First-principles data

formula & symmetry & system & method & remark & enthalpy of formation [eV/atom] & observed \\
\hline
MoSeTe & P63mc & - & MS2 & doubtful: it includes the strain energy of another functional's geometry & -0.48 & - \\
Sn2SSe & C2/m & - & MACE-MPA-0 (machine-learned potential) & - & -0.42 & - \\
cubic BaZrO3 & Pm-3m & started as R3m & r²SCAN & doubtful: it includes the strain energy of another functional's geometry & -3.60 & formation enthalpy = -1779 kJ/mol (cubic perovskite, powder, 298.15 K, bomb calorimetry) \\
Co3NiSiPb & P3m1 & - & GGA-PBEsol & - & 0.05 & - \\
Ru2VN3 & P-6 & - & PET-OMat-S (machine-learned potential) & - & 0.09 & - \\
scandium indium gallium nitride ScInGaN3 & P3m1 & - & PET-MAD-S 1.6 (machine-learned potential) & - & -0.75 & - \\
In3GaO6 & R32 & R32 order with 38% unlike pairs & PBEsol+D3(BJ) & doubtful: it includes the strain energy of another functional's geometry & -1.73 & - \\
Ni-Cu-Al compound NiCuAl5 & R3m & - & GGA-PBEsol & - & -0.16 & - \\
ZrMg2GeO6 & R3 & - & SevenNet-0 (machine-learned potential) & - & -2.59 & - \\
ZrSiCSn & P3m1 & - & GGA-PBEsol & - & 0.28 & - \\
tantalum titanium ruthenium silicide TaTi2RuSi4 & Pmmm & - & PET-OMat-S (machine-learned potential) & - & -0.39 & - \\
Al2Ru & Fm-3m & - & GGA-PBEsol & - & -0.28 & - \\
Sr2ZrHfO6 & P4mm & - & vdW-DF-C09 & doubtful: it includes the strain energy of another functional's geometry & -3.66 & - \\
Sn4GePb3 & Pm & - & LAK & doubtful: it includes the strain energy of another functional's geometry & 0.10 & - \\
LiFe6P4 & P-6m2 & - & GGA-PBE & - & -0.53 & - \\
lanthanum yttrium aluminum oxide LaYAl2O6 & I-42m & - & SevenNet-0 (machine-learned potential) & - & -3.32 & - \\
Hg3SeTe2 & C222 & - & LDA & doubtful: it includes the strain energy of another functional's geometry & -0.16 & - \\
ScB2N3 & Fmm2 & - & MACE-MPA-0 (machine-learned potential) & doubtful: it includes the strain energy of another functional's geometry & -0.90 & - \\
GdFe5Ge7 & Imm2 & - & PBE+U & - & -0.14 & - \\
Eu-Co-Ga compound Eu3Co6Ga2 & Im-3m & - & PBE+U & - & 0.01 & - \\
KScHf2O6 & I-42m & - & SevenNet-0 (machine-learned potential) & - & -3.18 & - \\
ordered In0.75Al0.25As & Cc & - & PET-OMAD-S (machine-learned potential) & - & -0.25 & - \\
SnGeC3 & R3m & - & GGA-PBEsol & - & 0.99 & - \\
baddeleyite-type TiO2 & P21/c & - & GGA-PBEsol & - & -3.11 & TiO2 (tetragonal (γ)): formation enthalpy = -944 kJ/mol (298 K) \\